We ran GW (G₀W₀@PBEsol) on rock-salt LiCl (Fm-3m) and found that its calculated electronic band gap is 9.06 eV. In experiments on LiCl (Fm-3m), the band gap is 9.4 eV.